Within RPBE, Sb2Ti2O7 (space group Fd-3m, cubic) (at the lattice parameters of Sb2Sn2O7) is found to have a theoretical energy band gap of 2.15 eV. Within DFT-PBEsol, ordered Ge0.25Si0.75 (space group P3m1, trigonal) is found to have a volume of 20.6 Å³/atom. Zr2PbBaO6 (space group P4/mmm, tetragonal) was studied in SCAN, where its theoretical energy band gap equals 3.66 eV. ordered In0.5Ga0.5Se (space group P-6m2, hexagonal) (at the lattice parameters of InGaS2) was studied in PBE+D3(BJ), where its mean NN distance equals 2.507 Å and its Se-site bond length averaged over the 3 nearest neighbours equals 2.518 Å. ZrGe2O6 (space group C222, orthorhombic) was studied in DFT (LDA), where its theoretical density equals 3.227 g cm⁻³, its mean NN distance equals 1.752 Å, its lattice parameter a equals 5.409 Å, its cell parameter along the b axis equals 10.18 Å, its lattice constant c equals 6.215 Å and its Zr-site bond length averaged over the 4 nearest neighbours equals 1.934 Å. A free-standing 2D crystal of GeBiInTe4 (under an in-plane biaxial strain of +0.5%) was studied in DFT-PBE, where its mean NN distance equals 3.000 Å, its height difference Δz between the highest and lowest atoms equals 10.70 Å, its shortest Ge–neighbor distance in the first coordination shell equals 3.015 Å and its longest center-to-vertex distance in the Ge coordination polyhedron equals 3.017 Å. SbVSe4 (space group P-6m2, hexagonal) was studied in r2SCAN+rVV10, where its formation energy per atom equals -0.34 eV/atom. FeVO4 (space group Cmcm) was studied in DFT (LDA), where its volume equals 11.0 Å³/atom. Measurements on it find a volume of 11.86 Å³/atom (diffraction). CsCl-type RbBr (space group Pm-3m) (+0.75% uniaxial strain along [110]) was studied in PW91, where its effective mass of electrons equals 0.31 m₀. ordered Sn0.25Si0.75O2 (space group P3m1, trigonal) was studied in DFT (LDA), where its volume equals 19.0 Å³/atom. ZnSnO2 (space group Pmm2) (at 2 GPa) was studied in PBE+D3(BJ), where its longest center-to-vertex distance in the Sn coordination polyhedron equals 2.261 Å and its volumetric change equals -6.936 %. wurtzite GaN (space group P6_3mc, hexagonal) (-1.5% isotropic strain within the (11-20) plane) was studied in HSE06@PBE, where its theoretical energy band gap equals 3.33 eV. Experimentally, unstrained GaN (wurtzite, P63mc) has a band gap of 3.42 eV (300 K).